DFT results

At the GGA-PBEsol level, ordered Zr1.5Ti1.5CN2 (Pmm2) (under uniaxial strain of -2.4% in the [010] direction) shows a volume of 10.7 Å³ per atom. At the LDA level, W2TiS2Se4 (P3m1) (-3.6% uniaxial strain along [11-20], other dimensions held) shows a density of states within about 0.2 eV of the Fermi level of 0.224 states/eV per atom. According to mBJ, BaSiN2O8 (C2/m) has a computed band gap of 5.53 eV. According to RPA@PBEsol, RuNiAl2 (P4/mmm) (remark: doubtful: it includes the strain energy of another functional's geometry) has a formation energy of -0.67 eV per atom. According to PET-OMAD-S (machine-learned potential), BaRu2Ge2 (Fddd) (ε_biax = +3% in the (010) plane) has a volume of 21.7 Å³ per atom. At the r2SCAN+D3(BJ) level, C4H4P8 (P21/c) (remark: doubtful: it includes the strain energy of another functional's geometry) shows a formation energy of 0.22 eV per atom. According to GGA-PBEsol, FePt2Ni (P4/mmm) ((001) biaxial strain, ε∥ = +1.5%, ε⊥ = 0) has a computed band gap of 0.00 eV. At the CHGNet 0.3.0 (machine-learned potential) level, LaOsSbO6 (P312) shows a shear modulus (Hill average) of 24.47 GPa, a Young's modulus (Hill average) of 67.50 GPa, an elastic constant C11 of 165.0 GPa, an elastic constant C12 of 107.7 GPa, an elastic constant C13 of 71.55 GPa and an elastic constant C33 of 87.73 GPa. At the LDA level, Hf6Al2O (P-3m1) (remark: doubtful: it includes the strain energy of another functional's geometry) shows a formation energy of -0.84 eV per atom. At the r²SCAN level, AuAl (Cmcm) shows a computed band gap of 0.00 eV. As measured, AuAl (phase not stated) has a band gap of 0 eV (metallic, no gap). At the GGA-PBEsol level, MnCo4In3 (R-3m) (+1.5% biaxial strain in the (0001) plane, other dimensions held) shows a density of states within about 0.2 eV of the Fermi level of 0.769 states/eV per atom, a spin polarisation near the Fermi level of 10.01 %, a largest spin moment on one atom of 3.258 μB, an energy relative to the unstrained cell of 7.067 meV/atom and a mean in-plane stress, positive in tension of 5.309 GPa. According to HSE, Al2SiO5 (Cmcm) (in the unit cell of Al2TiO5) has a computed smallest direct gap of 6.484 eV and a hole mass (harmonic mean over directions) of 1.820 m_e. As measured, unstrained Al2SiO5 (Pnma) has a band gap of 9.1 eV (single crystal, XPS valence edge plus core-level electron energy loss onset).